{"compound": "RuCuAl₄", "space_group": "#123", "system": "(110) in-plane biaxial strain of +0.75%", "method": "DFT (PBE)", "V/N [A^3/atom]": 17}
{"compound": "tin diselenide", "system": "two-dimensional crystal", "method": "HSE03", "ionisation energy [eV]": 6.5}
{"compound": "tetragonal BiOBr", "space_group": "P4/nmm", "method": "r2SCAN+D3(BJ)", "direction-averaged hole mass m_h (harmonic mean) [mₑ]": 0.987}
{"compound": "BaSnN₂C₂S₂Cl₂", "space_group": "#6", "method": "SevenNet-l3i5 (machine-learned potential)", "ΔH_f [eV atom⁻¹]": -0.7}
{"compound": "NaBiO₂", "space_group": "#166", "system": "(10-10) in-plane biaxial strain of +4.5%", "measured": "unstrained NaBiO2 (C2/c): volume 15.60 Å³/atom (diffraction)", "method": "SevenNet-0+D3(BJ) (machine-learned potential)", "V/N [A^3/atom]": 16}
{"compound": "Ag₃Y₂In₃", "space_group": "#187", "method": "PET-OMat-S (machine-learned potential)", "ΔH_f [eV atom⁻¹]": -0.1}
{"compound": "ScAl₃N₄", "space_group": "#215", "method": "PBE+D2", "mean clamped-ion dielectric constant": 5.306, "long-wavelength index of refraction (isotropic average)": 2.304, "double refraction (n_e − n_o)": 0.000}
{"compound": "MgZn₅S₆", "space_group": "#8", "system": "+2% [001] uniaxial strain", "method": "PET-MAD-S 1.6+D3(BJ) (machine-learned potential)", "V/N [A^3/atom]": 20}
{"compound": "rock-salt lithium hydride", "system": "-1.6% [111] uniaxial strain", "method": "GW (G0W0@LDA)", "calculated bandgap energy [eV]": 4.6}
{"compound": "Pt4Ni2Ge3", "space_group": "Amm2", "method": "DFT (PBEsol)", "ΔH_f [eV atom⁻¹]": -0.3}
{"compound": "D023-ZrGa₃", "method": "DFT (PBEsol)", "density of states within about 0.2 eV of the Fermi energy [states/eV per atom]": 0.233}
{"compound": "aluminum phosphate", "space_group": "#82", "system": "(001) in-plane biaxial strain of -1.5%", "method": "DFT (r2SCAN)", "remark": "doubtful", "direction-averaged hole mass m_h (harmonic mean) [mₑ]": 5.284}